{"formula": "orthorhombic Au2CuLa3Mg3Zn3", "sg": "Imm2, no. 44", "xc": "PET-OMat-S (machine-learned potential)", "heat of formation [eV atom⁻¹]": -0.4}
{"formula": "ScY3Ag2", "sg": "P4/mmm", "xc": "DFT (PBEsol)", "K0 [GPa]": 62}
{"formula": "cubic Al2NiRu", "sg": "Fm-3m, no. 225", "xc": "r2SCAN meta-GGA", "K0 [GPa]": 200}
{"formula": "cubic FeGa", "sg": "Pm-3m, no. 221", "xc": "HISS", "remark": "doubtful: the run may have ended in a false, metastable or unconverged electronic or spin state; without LO-TO splitting", "ω_max(Γ) [1/cm]": 213}
{"formula": "rhombohedral Cd4S5Te2Zn3", "sg": "R3m, no. 160", "case": "1.5 GPa", "xc": "HISS", "theoretical direct gap Eg,dir [eV]": 0.816}
{"formula": "orthorhombic Ba6Ca2SrZn3", "sg": "Cmm2, no. 35", "xc": "DFT (PBEsol)", "remark": "doubtful: it relaxed to a cell whose proportions differ from the given one's by over 8%", "volume per atom [A^3/atom]": 40}
{"formula": "Pb4CGe3", "sg": "P-4m2", "case": "+3% biaxial strain in the (001) plane", "xc": "HSEsol", "volume per atom [A^3/atom]": 28}
{"formula": "rhombohedral As2In3", "sg": "R-3m, no. 166", "case": "fixed Sc3As2 cell", "xc": "HSE12s", "theoretical bandgap [eV]": 0.0}
{"formula": "orthorhombic Ca2S3Sn", "sg": "Immm, no. 71", "xc": "PET-OMAD-S (machine-learned potential)", "volume per atom [A^3/atom]": 23}
{"formula": "tetragonal CdCl4Hg3Tl4", "sg": "I-42m, no. 121", "xc": "PET-OMat-S (machine-learned potential)", "volume per atom [A^3/atom]": 33}
{"formula": "BaSi2", "sg": "P4332", "case": "-2% biaxial strain in the (111) plane", "xc": "r2SCAN meta-GGA", "remark": "doubtful: the gap is so narrow that the bands may be crossed or inverted", "theoretical bandgap [eV]": 0.1, "experiment": "unstrained BaSi2 (orthorhombic): band gap = 1.3 eV (polycrystal, resistivity vs temperature)"}
{"formula": "orthorhombic PtV5", "sg": "Cmmm, no. 65", "xc": "RPA@r2SCAN", "heat of formation [eV atom⁻¹]": -0.3}
{"formula": "tetragonal SiS2", "sg": "I-42d", "case": "+2.25% shear strain between [110] and [001]", "xc": "r2SCAN meta-GGA", "strain-induced change in total energy [meV/atom]": 1.282, "shear stress σs [GPa]": 0.816}
{"formula": "rhombohedral Cd2Se3Te2Zn3", "sg": "R3m, no. 160", "case": "-0.5% equibiaxial strain in (11-20)", "xc": "r2SCAN meta-GGA", "remark": "without LO-TO splitting", "ω_max(Γ) [1/cm]": 232}
{"formula": "orthorhombic MgPdSi2Y", "sg": "F222, no. 22", "xc": "WC", "electronic density of states near the Fermi level (within about 0.4 eV) [states/eV per atom]": 0.242}
{"formula": "Cs2PbS2O8", "sg": "R-3m", "xc": "r2SCAN meta-GGA", "remark": "doubtful: two programs disagree under PBEsol", "c lattice constant [angstrom]": 23.19}
{"formula": "tetragonal AlAuSc2", "sg": "P4/mmm, no. 123", "xc": "r2SCAN meta-GGA", "volume per atom [A^3/atom]": 20}
{"formula": "monoclinic Ga2S5", "sg": "C2/m, no. 12", "xc": "r2SCAN+rVV10", "volume per atom [A^3/atom]": 21}
{"formula": "monoclinic CaCoO8S2", "sg": "C2/m, no. 12", "xc": "r2SCAN meta-GGA", "volume per atom [A^3/atom]": 12}
{"formula": "monoclinic O8ScTa2Y", "sg": "P2, no. 3", "xc": "r2SCAN+rVV10", "volume per atom [A^3/atom]": 12}
{"formula": "monoclinic AlB2GaInN5", "sg": "Cm, no. 8", "case": "-2.4% equibiaxial strain in (001)", "xc": "DFT (PBEsol)", "low-frequency dielectric constant": 12}
{"formula": "orthorhombic CoGa2Y", "sg": "Cmcm, no. 63", "xc": "HSE06 hybrid DFT", "min. optical phonon freq. at Γ (imag. as negative) [1/cm]": 101.0}
{"formula": "hexagonal CuLuSi", "sg": "P6_3mc, no. 186", "xc": "r2SCAN+SOC", "volume per atom [A^3/atom]": 17, "experiment": "CuLuSi (P63/mmc): volume = 17.33 Å³/atom (diffraction)"}
{"formula": "tetragonal HgK2Se4Sn", "sg": "I-42m, no. 121", "case": "4 GPa", "xc": "PET-OMAD-S (machine-learned potential)", "volume per atom [A^3/atom]": 24, "experiment": "HgK2Se4Sn (I-42m) at ambient pressure: volume = 28.27 Å³/atom (diffraction)"}
{"formula": "hexagonal AgAsBe", "sg": "P6_3/mmc, no. 194", "xc": "r2SCAN+D4", "theoretical bandgap [eV]": 0.3}
{"formula": "orthorhombic Ca4IrN4Rh2Ru", "sg": "Fmmm, no. 69", "xc": "HSE03+SOC", "volume per atom [A^3/atom]": 16}
{"formula": "In2GaN2As", "sg": "P3m1", "case": "on the lattice of In2AlN2As", "xc": "PET-OMat-S (machine-learned potential)", "remark": "without LO-TO splitting", "ω_max(Γ) [1/cm]": 590}
{"formula": "tetragonal AlInLi2S4", "sg": "I-4, no. 82", "xc": "DFT (PBEsol)", "θD from the mean sound velocity [K]": 310.7}
{"formula": "Zr2MoWGe4Si4", "sg": "C222", "xc": "HSE06 hybrid DFT", "electronic density of states near the Fermi level (within about 0.4 eV) [states/eV per atom]": 0.181, "polycrystalline shear modulus in the Voigt-Reuss-Hill approximation [GPa]": 107.2, "polycrystalline Young's modulus (Hill) [GPa]": 257.5, "isotropic Poisson ratio (VRH)": 0.201, "vL (polycrystal) [km s⁻¹]": 6.132, "aggregate shear-wave velocity VS [km s⁻¹]": 3.753}
{"formula": "tetragonal CdMg5Sn2Zn4", "sg": "I4/mmm, no. 139", "case": "+2.4% equibiaxial strain in (001)", "xc": "HSE06 hybrid DFT", "theoretical bandgap [eV]": 0.0}
{"formula": "orthorhombic CrIrZr2", "sg": "Cmmm, no. 65", "xc": "BLYP", "electronic density of states near the Fermi level (within about 0.4 eV) [states/eV per atom]": 0.854, "spin polarisation of the electronic states near the Fermi level [%]": -41.14, "maximum local spin moment [Bohr magnetons]": 1.235}
{"formula": "tetragonal BaRh2Sb2", "sg": "I4/mmm, no. 139", "xc": "HSE06 hybrid DFT", "heat of formation [eV atom⁻¹]": -0.8}